Computed values

Task: estimate the LDA result for Ti3Ni5 in Amm2 (remark: doubtful: it includes the strain energy of another functional's geometry).
Answer: energy of formation -0.40 eV/atom

Task: estimate the optB86b-vdW result for the (11-20) surface of V4W in R-3m (8.5 Å film) (remark: doubtful: it includes the strain energy of another functional's geometry).
Answer: surface energy 2.88 J/m2

Q: What does r2SCAN give for the (010) surface of La3Pt2Ge4 in C2/m (4.3 Å film)?
A: The surface energy is 1.18 J/m2.

Task: estimate the HSE06 result for CoPTe in Pbca.
Answer: volume 16.7 Å³/atom

Task: estimate the r2SCAN result for the (100) MgIrP surface in Pnma (6.4 Å thick layer).
Answer: work function 4.37 eV

Q: What does DSH give for the F_O defect (site 2 of 6) in Hf5ZrN4O6 in Cm (8.33% F doping)?
A: The calculated gap between filled and empty levels is 0.000 eV.

Task: estimate the SevenNet-l3i5 (machine-learned potential) result for CeO in Fm-3m.
Answer: volume 15.5 Å³/atom

Q: What does PET-OMat-S (machine-learned potential) give for Ag4Hg2Sn2S5ClSe2 in P1 (close pair)?
A: The interaction energy of the pair (negative for attraction) is -0.314 eV.

As measured, Zr2Co (I4/mcm) has a band gap of 0 eV (a metal, no gap).
Task: estimate the HSE06 result for Zr2Co in I4/mcm.
Answer: calculated band gap 0.00 eV

Q: What does SevenNet-0 (machine-learned potential) give for ZrNbO4 in I4_1md?
A: The lowest optical phonon at the zone centre (negative if imaginary) is 76.69 cm⁻¹.

Q: What does r²SCAN+SOC give for a neutral Au vacancy in Ti3Rh4Au in R-3m (32-atom cell, from the pure elements) (remark: doubtful: it includes the strain energy of another functional's geometry)?
A: The defect formation energy is 1.59 eV.

Task: estimate the PBEsol+U result for U3O8 in P-31m (remark: doubtful).
Answer: density of states within about 0.4 eV of the Fermi level 0.532 states/eV per atom and spin polarisation near the Fermi level 99.98 %